DFT results

crystal & symmetry & case & theory & remark & mean atomic volume [Å³/atom] & experimental value \\
\hline
hexagonal Pd2Si & - & - & PBEsol & - & 13.9 & volume = 13.94 Å³/atom (diffraction) \\
silver thallium manganese fluoride (Ag2Tl3MnF9) & Pmc21 & - & PBE+U & - & 18.1 & - \\
ordered ZnS0.5Se0.5 & P-4m2 & - & r2SCAN & - & 21.1 & - \\
indium gallium aluminum antimonide (In2GaAl2Sb5) & Cm & (001) in-plane biaxial strain of -1.5% & vdW-DF2 & - & 35.3 & - \\
CdHgSSe & P3m1 & (0001) in-plane biaxial strain of -1% & Stillinger-Weber (force field) & - & 26.1 & - \\
Cd2Zn3Te5 & R3m & - & Stillinger-Weber (force field) & - & 30.5 & - \\
GeNiPdSi & Pm & (001) in-plane biaxial strain of +4.5% & PBE & - & 15.0 & - \\
cristobalite-type AsBO4 & - & - & LDA & - & 11.0 & volume = 11.26 Å³/atom (diffraction) \\
lithium niobium fluoride (LiNbF6) & R-3 & - & MACE-MPA-0 (machine-learned potential) & doubtful & 16.3 & - \\
anti-CdCl2-type Cs2O & - & (0001) in-plane biaxial strain of -2.4% & MACE-MPA-0 (machine-learned potential) & doubtful: it relaxed to a cell whose proportions differ from the given one's by over 8% & 41.5 & unstrained Cs2O (R-3m): volume = 33.10 Å³/atom (diffraction) \\
rock-salt InP & Fm-3m & - & PBEsol & - & 20.3 & InP (F-43m): volume = 25.03 Å³/atom (diffraction) \\
Ba2BiTaO6 & R-3 & +2% uniaxial strain along [1-100] & PBE & doubtful: the cells may differ in a second way, such as a distortion that only some of them made, so their differences needn't come from the stated change & 16.2 & - \\
lutetium tantalum oxide (LuTaO4) & P-4m2 & - & PBE & - & 11.4 & LuTaO4 (P2/c): volume = 11.92 Å³/atom (diffraction) \\
zinc-blende AlAs & F-43m & +2.4% uniaxial strain along [001] & SCAN & - & 23.0 & unstrained AlAs (F-43m): volume = 22.67 Å³/atom (diffraction) \\
Co6Ge4Si2Zr & P-6m2 & - & vdW-DF-cx & - & 12.7 & - \\
TaNb2V2N5 & R3m & at 2 GPa & PBE & - & 9.9 & - \\
ordered Si0.5Ge0.5 & Pmm2 & - & PBE & - & 22.1 & - \\
copper oxide (CuO) & P42/mmc & (001) in-plane biaxial strain of -1.5% & PET-OMAD-S (machine-learned potential) & - & 10.5 & unstrained CuO (C2/c): volume = 10.13 Å³/atom (diffraction) \\
Sn3PbO4 & R3m & at 1 GPa & rev-vdW-DF2 & - & 20.5 & - \\
Ag-Cu-In compound AgCu2In & R-3m & at 4.5 GPa & LDA & - & 14.3 & - \\
zirconium germanide (Zr5Ge3) & P63/mcm & +2% [0001] uniaxial strain & SevenNet-0 (machine-learned potential) & - & 20.3 & - \\
SrV2Nb2O9 & Aea2 & - & PBE+U & - & 14.7 & - \\
CuAlTe2 & I-42d & - & SevenNet-l3i5 (machine-learned potential) & - & 28.0 & - \\
SbTe3 & R3m & at 4 GPa & PET-MAD-S 1.6 (machine-learned potential) & - & 29.0 & - \\
Sc-V-Zn compound ScVZn2 & P4/mmm & ferromagnetic configuration & PBEsol & - & 15.7 & - \\
lithium gadolinium lanthanum silicide (Li2GdLaSi3) & Cmcm & - & PBE+U & - & 19.8 & - \\
Al2AsIn2N3 & Cm & - & PBEsol & - & 15.3 & - \\
Co-Ni-Cu-Al compound CoNiCuAl3 & P4mm & - & PBEsol & - & 12.0 & - \\
sodium niobium sulfide (NaNbS2) & P63/mmc & (10-10) in-plane biaxial strain of +3% & r2SCAN & - & 18.7 & unstrained NaNbS2 (P63/mmc): volume = 17.81 Å³/atom (diffraction) \\
ordered GeS1.75Se0.25 & P3m1 & (0001) in-plane biaxial strain of +2% & MACE-MPA-0+D3(BJ) (machine-learned potential) & - & 20.7 & - \\
Mg-Li compound MgLi2 & Fd-3m & - & PBEsol & - & 19.6 & - \\
sodium platinum oxide (Na2PtO2) & Immm & +1% [001] uniaxial strain & PET-OMAD-S (machine-learned potential) & - & 13.7 & unstrained Na2PtO2 (Immm): volume = 13.71 Å³/atom (diffraction) \\